Calculated properties

According to LDA, CdGeP2 chalcopyrite has a volume of 21.5 Å³ per atom. Measurements on it find a volume of 22.15 Å³/atom (diffraction).